CaO3Zn2 in P3m1, trigonal, under 6 GPa by DFT (LDA) -> electron effective mass 0.24 electron masses
FeCo3N in Pm-3m, -1.2% uniaxial strain along [110] by r2SCAN+SOC -> magnetic moment 1.58 μB per atom
As5B6Sb in Cm, monoclinic, biaxially strained by -1% in the (001) plane by GFN1-xTB (tight binding) -> electron effective mass 0.33 electron masses
IrPt12Rh2 in I4/m, tetragonal, under 20 GPa by DFT (PBEsol) -> reflectance at 589 nm 78.99 %, extinction coefficient at 589 nm 5.493, refractive index at 193 nm 1.042, extinction coefficient at 193 nm 1.505
NV2Zr in Cmmm, orthorhombic, under 5 GPa by revTPSS -> density of states within about 0.2 eV of the Fermi level 0.970 states/eV per atom, mean Fermi velocity 2.164 10⁵ m/s
C16H11BrO in P21/c, monoclinic, under 1 GPa by HSE06+D3 -> computed smallest direct gap 2.668 eV, hole mass (harmonic mean over directions) 3.391 m_e
C4H7I2NS2 in Cc, monoclinic, under 2.5 GPa by r2SCAN+D3(BJ) -> lattice constant a 15.37 Å, lattice constant b 5.713 Å, lattice constant c 11.86 Å, density 3.102 g/cm³, mean distance to the nearest neighbour 1.395 Å, shortest distance from I to its first shell of neighbours 2.616 Å; vs lab value: C4H7I2NS2 (Cc): a = 16.121, b = 5.95, c = 13.105 Å (293 K, X-ray diffraction, on the paper's own axes)
Cr3Mo3Si2 in R-3, rhombohedral, +1% strain applied along the [1-100] axis by DFT (r2SCAN) -> volume 13.1 Å³ per atom
Rb4Te3Se in Pm, +3% biaxial strain in the (001) plane by DFT (PBEsol) -> computed band gap 0.87 eV
P4SY5 in Immm, orthorhombic by hybrid DFT (HSE06) -> computed band gap 0.00 eV
zircon-type O4VY, biaxially strained by +1% in the (100) plane by hybrid DFT (HSE06) -> volume 13.4 Å³ per atom; vs lab value: unstrained O4VY (I41/amd): volume = 13.28 Å³/atom (diffraction)
Zr3IrCoNiAl3 in P-6 by SevenNet-0 (machine-learned potential) -> volume 16.6 Å³ per atom